Task: estimate the DFT-PBEsol result for Hf<sub>6</sub>MnPd<sub>4</sub>Ti (space group I4mm) (remark: not the ground state).
Answer: volume per atom 17.8 Å³/atom

Task: estimate the DFT-r2SCAN result for C<sub>3</sub>Ge<sub>2</sub>Si<sub>3</sub> (space group C2).
Answer: volume per atom 13.2 Å³/atom

When La2O5Pd2 (P42/m) is measured, the volume is 14.05 Å³/atom (diffraction).
Q: What does DFT-HSE06 give for La<sub>2</sub>O<sub>5</sub>Pd<sub>2</sub> (space group P4<sub>2</sub>/m)?
A: The volume per atom is 14.0 Å³/atom.

Task: estimate the DFT-PBEsol result for Zr6CuGa2 (space group P-62m).
Answer: volume per atom 19.6 Å³/atom

Task: estimate the DFT-r2SCAN result for Ta2NbWIr (space group Fmm2).
Answer: volume per atom 16.8 Å³/atom

When PdSc (Pm-3m) is measured, the volume is 17.69 Å³/atom (diffraction).
Task: estimate the DFT-PBEsol result for PdSc (space group Cmcm).
Answer: volume per atom 18.1 Å³/atom

Task: estimate the DFT-r2SCAN result for N<sub>2</sub>O<sub>3</sub>Zr<sub>8</sub> (space group C2/m).
Answer: volume per atom 14.9 Å³/atom

Q: What does DFT-r2SCAN give for GaIn<sub>2</sub>N<sub>5</sub>Sc<sub>2</sub> (space group C2/m)?
A: The volume per atom is 11.5 Å³/atom.

Experiment gives Rh3V (Pm-3m) a volume of 13.55 Å³/atom (diffraction).
Task: estimate the PET-OMAD-S (machine-learned potential) result for L12 Rh<sub>3</sub>V.
Answer: volume per atom 13.2 Å³/atom

Task: estimate the PET-OMat-S (machine-learned potential) result for Mg<sub>5</sub>PrY<sub>2</sub> (space group Fmmm).
Answer: volume per atom 26.8 Å³/atom

Q: What does DFT-r2SCAN give for AsNb<sub>2</sub>Ta (space group I-4)?
A: The volume per atom is 17.3 Å³/atom.

Task: estimate the DFT-HSE06 result for ordered Ta<sub>0.5</sub>Nb<sub>2.5</sub>In (space group I4/mmm).
Answer: volume per atom 18.7 Å³/atom

As measured, BaMoO4 (I41/a) has a volume of 16.67 Å³/atom (298 K, diffraction).
Q: What does MACE-MPA-0 (machine-learned potential) give for scheelite-type BaMoO<sub>4</sub>?
A: The volume per atom is 17.6 Å³/atom.

Task: estimate the DFT-r2SCAN result for Al<sub>2</sub>Co<sub>6</sub>NbRh<sub>6</sub>Ta (space group Imm2).
Answer: volume per atom 12.8 Å³/atom

Q: What does DFT-HSE06 give for Al<sub>3</sub>GaIn<sub>3</sub>N<sub>7</sub> (space group Cm)?
A: The volume per atom is 12.5 Å³/atom.

Q: What does DFT-PBEsol give for AmF<sub>2</sub>O<sub>2</sub>Rb (space group R-3m)?
A: The volume per atom is 17.0 Å³/atom.

Task: estimate the DFT-PBEsol result for MgRh<sub>4</sub>Se<sub>8</sub> (space group F-43m).
Answer: volume per atom 21.8 Å³/atom

Task: estimate the DFT-r2SCAN result for AlAuGa<sub>5</sub>La (space group P4mm).
Answer: volume per atom 19.8 Å³/atom

Q: What does vdW-DF2 give for Ag<sub>4</sub>CdSc<sub>5</sub> (space group P4/mmm)?
A: The volume per atom is 21.9 Å³/atom.

Task: estimate the DFT-PBEsol result for GaBiS2 (space group R-3m).
Answer: volume per atom 22.4 Å³/atom

Task: estimate the rev-vdW-DF2 result for ordered GaTe<sub>0.5</sub>S<sub>0.5</sub> (space group Cm).
Answer: volume per atom 26.2 Å³/atom

Task: estimate the DFT-PBEsol result for Ga4GeSb2Te (space group I-42m).
Answer: volume per atom 27.4 Å³/atom

Q: What does DFT-HSE06 give for Al<sub>3</sub>Ti (space group Fmmm)?
A: The volume per atom is 15.7 Å³/atom.

Q: What does PBEsol+D3(BJ) give for As<sub>2</sub>Ba<sub>2</sub>Ge (space group P2<sub>1</sub>/c)?
A: The volume per atom is 29.2 Å³/atom.

Task: estimate the PET-MAD-S 1.6 (machine-learned potential) result for Ga<sub>2</sub>Ir<sub>3</sub>Zn (space group P4/mmm).
Answer: volume per atom 13.7 Å³/atom

Q: What does DFT-r2SCAN give for Ni<sub>3</sub>V<sub>2</sub> (space group Cmcm)?
A: The volume per atom is 11.5 Å³/atom.

Task: estimate the DFT-PBEsol result for F<sub>6</sub>SrTe (space group C2/m).
Answer: volume per atom 22.4 Å³/atom

Task: estimate the SevenNet-l3i5 (machine-learned potential) result for Nb6NiCu (space group I4/mmm) (remark: doubtful: it relaxed to a cell whose proportions differ from the given one's by over 8%).
Answer: volume per atom 16.8 Å³/atom

Task: estimate the MACE-MPA-0+D3(BJ) (machine-learned potential) result for Lu<sub>3</sub>O<sub>4</sub>P<sub>4</sub>YZn<sub>4</sub> (space group Pm).
Answer: volume per atom 15.8 Å³/atom

Task: estimate the PET-OMAD-S (machine-learned potential) result for Au<sub>4</sub>C<sub>6</sub>S<sub>3</sub>Se<sub>3</sub> (space group P1).
Answer: volume per atom 18.4 Å³/atom

Q: What does PET-OMAD-S (machine-learned potential) give for CaInMg (space group P4/nmm)?
A: The volume per atom is 27.1 Å³/atom.

Task: estimate the DFT-r2SCAN result for BiCdMgSbSr (space group Cm).
Answer: volume per atom 31.4 Å³/atom